Simulation summary

With r²SCAN, we obtain for rhombohedral lead zirconate (R3c) (remark: without LO-TO splitting) a highest phonon wavenumber at q = 0 (without LO–TO splitting) of 786 cm⁻¹.
With r²SCAN, we obtain for Li$_{2}$MgTiO$_{4}$ (Pmn2$_{1}$) (remark: without LO-TO splitting) a highest phonon wavenumber at q = 0 (without LO–TO splitting) of 773 cm⁻¹.
Calculations on ScIn(OCN)$_{2}$(OH)$_{4}$ (P1) with HSE06 (remark: without LO-TO splitting) yield a highest phonon wavenumber at q = 0 (without LO–TO splitting) of 3824 cm⁻¹.
With r2SCAN+U, we obtain for MoBO3 (R-3c) (remark: without LO-TO splitting) a highest phonon wavenumber at q = 0 (without LO–TO splitting) of 1267 cm⁻¹.
Calculations on Ba$_{4}$Zr$_{3}$TiO$_{12}$ (I4mm) with HSE06 (remark: without LO-TO splitting) yield a highest phonon wavenumber at q = 0 (without LO–TO splitting) of 803 cm⁻¹.
With PBE0, we obtain for CsReO$_{4}$ (cesium perrhenate) (P2$_{1}$/c) (remark: without LO-TO splitting) a highest phonon wavenumber at q = 0 (without LO–TO splitting) of 1031 cm⁻¹.
With r²SCAN, we obtain for ZrGeO4 (I41/a) (remark: without LO-TO splitting) a highest phonon wavenumber at q = 0 (without LO–TO splitting) of 785 cm⁻¹. When it is measured, the highest zone-centre phonon is 802 cm⁻¹ (powder, Raman spectroscopy).
With r2SCAN0, we obtain for CaLu$_{2}$O$_{4}$ (Fd-3m) (remark: without LO-TO splitting) a highest phonon wavenumber at q = 0 (without LO–TO splitting) of 604 cm⁻¹.
With r2SCAN+U, we obtain for Y2AlMoO6 (P21/c) (remark: without LO-TO splitting) a highest phonon wavenumber at q = 0 (without LO–TO splitting) of 702 cm⁻¹.
Calculations on SrTa2O6 (P-31m) with HSE06 (remark: without LO-TO splitting) yield a highest phonon wavenumber at q = 0 (without LO–TO splitting) of 781 cm⁻¹.
With r2SCANh, we obtain for RbHf$_{6}$(CN$_{2}$)$_{2}$F$_{21}$ (Fmm2) (remark: without LO-TO splitting) a highest phonon wavenumber at q = 0 (without LO–TO splitting) of 2314 cm⁻¹.
Calculations on Cu(BF$_{4}$)F (C2/c) with r2SCAN+U+rVV10 (remark: without LO-TO splitting) yield a highest phonon wavenumber at q = 0 (without LO–TO splitting) of 1111 cm⁻¹.
With r2SCAN+U, we obtain for Al$_{2}$V$_{4}$O$_{13}$ (C2/m) (remark: without LO-TO splitting) a highest phonon wavenumber at q = 0 (without LO–TO splitting) of 1052 cm⁻¹.
Calculations on CaCu$_{2}$O$_{3}$ (Pmmn) with r2SCAN+U+rVV10 (remark: without LO-TO splitting) yield a highest phonon wavenumber at q = 0 (without LO–TO splitting) of 644 cm⁻¹.
With r2SCANh, we obtain for RbNbO$_{3}$ (rubidium niobate) (Cmcm) (remark: without LO-TO splitting) a highest phonon wavenumber at q = 0 (without LO–TO splitting) of 898 cm⁻¹.
Calculations on Cs$_{3}$Hf$_{3}$Ge$_{3}$SbO$_{16}$ (R3m) with r2SCANh (remark: without LO-TO splitting) yield a highest phonon wavenumber at q = 0 (without LO–TO splitting) of 883 cm⁻¹.